Q: What does GGA-PBEsol give for Cs2ZnCl3F2 in Amm2 (+1% uniaxial strain along [010], other dimensions held)?
A: The DOS within ~0.2 eV of EF is 0.922 states/eV per atom, the elastic strain energy is 0.057 meV/atom and the uniaxial tensile stress (negative in compression) is 0.169 GPa.

Q: What does optB86b-vdW give for beta-Cr₂N in P3̄1m (uniaxial [0001] strain of -0.8%)?
A: The DOS within ~0.2 eV of EF is 1.055 states/eV per atom.

Q: What does GGA-PBEsol give for InCuGaF₆ in P312 (remark: doubtful: a missing or small moment may come from starting with too little spin, or none)?
A: The DOS within ~0.2 eV of EF is 0.390 states/eV per atom.

Task: estimate the GW (G₀W₀@PBEsol) result for TiPt₂Al in Fm3̄m.
Answer: DOS within ~0.2 eV of EF 0.685 states/eV per atom and average band velocity magnitude at EF 4.696 10⁵ m/s

Q: What does TPSS give for Ca8Co in Fm-3m (remark: doubtful)?
A: The DOS within ~0.2 eV of EF is 0.805 states/eV per atom.

Q: What does LDA give for Ti2V3Mo in R-3m?
A: The DOS within ~0.2 eV of EF is 1.518 states/eV per atom.

Task: estimate the r²SCAN result for Fe₅Ge in P3̄m1.
Answer: DOS within ~0.2 eV of EF 0.642 states/eV per atom, degree of spin polarisation around EF -40.34 % and largest local spin magnetic moment μ_spin 2.614 Bohr magnetons

Q: What does HSE12s give for Mg₂Y₃Sn in P3̄m1?
A: The DOS within ~0.2 eV of EF is 0.513 states/eV per atom.

Task: estimate the HSEsol result for MgPd₅Sn in P4/mmm.
Answer: DOS within ~0.2 eV of EF 0.367 states/eV per atom

Q: What does SOGGA11 give for Sr₂Ag₂CoO₂Se₂ in I4/mmm?
A: The DOS within ~0.2 eV of EF is 0.553 states/eV per atom, the degree of spin polarisation around EF is -86.67 % and the largest local spin magnetic moment μ_spin is 2.074 Bohr magnetons.
Experiment gives it an ordered moment of 3.7 μB (for Co, 5 K, powder neutron diffraction).

Task: estimate the SCAN+rVV10 result for SrAgGa₃ in I4mm.
Answer: DOS within ~0.2 eV of EF 0.324 states/eV per atom

Task: estimate the HSE result for Y₃RuSn₃Ge₂ in P6̄2m (ε = +1.5% along [11̄00], all other strain components zero).
Answer: DOS within ~0.2 eV of EF 0.415 states/eV per atom, elastic strain energy 0.772 meV/atom and uniaxial tensile stress (negative in compression) 0.846 GPa

Task: estimate the vdW-DF result for ZnCu₃S₄ in P4̄3m.
Answer: DOS within ~0.2 eV of EF 0.823 states/eV per atom

Q: What does GGA-PBEsol give for Ca₂AuCu₄As₃ in P4̄m2?
A: The DOS within ~0.2 eV of EF is 0.318 states/eV per atom.

Q: What does SOGGA give for Pt₄CuZn₃ in I4/mmm (+3% equibiaxial strain in (110), other strain components zero)?
A: The DOS within ~0.2 eV of EF is 0.299 states/eV per atom.

Task: estimate the HSE result for Ag5Cu3 in P2/m (-0.8% biaxial strain in the (001) plane).
Answer: DOS within ~0.2 eV of EF 0.229 states/eV per atom